Crystal & Space group & Case & Method & Remark & Volume [Å³ per atom] & experiment \\
\hline
wurtzite InAs & P63mc & - & DFT-r2SCAN & - & 28.5 & InAs (F-43m): volume 27.79 Å³/atom (diffraction) \\
Ca2IrAlO6 & C2/m, No. 12 & - & DFT-PBEsol & doubtful & 10.8 & - \\
ScZrP2 & R-3m & -2.4% uniaxial strain along [0001] & DFT-r2SCAN & - & 18.4 & - \\
Sc5P4Sb & R-3m & - & DFT-r2SCAN & - & 20.0 & - \\
Au2In2SnSb & R3m & - & DFT-r2SCAN & - & 24.8 & - \\
C2H5N3O3 & Cc, No. 9 & 2 GPa & r²SCAN+rVV10 & - & 7.4 & C2H5N3O3 (Cc) at ambient pressure: volume 8.42 Å³/atom (77 K, diffraction) \\
IrCuAl2 & Cmme, No. 67 & - & PET-OMat-S (machine-learned potential) & - & 13.6 & - \\
HgPb3Se2Te2 & Cmmm, No. 65 & biaxial ε∥ = +1.2%, (010) plane & SevenNet-l3i5 (machine-learned potential) & - & 32.0 & - \\
ScZrBi & I4/mmm, No. 139 & - & PET-OMAD-S (machine-learned potential) & - & 23.4 & - \\
BiNiO3 & R3m & - & DFT-r2SCAN & - & 11.6 & - \\
Pd3Cd & Pm-3m, No. 221 & - & r²SCAN-L & - & 16.3 & - \\
NbVBr6 & Fm-3m, No. 225 & 3 GPa & DFT-PBEsol & - & 30.7 & - \\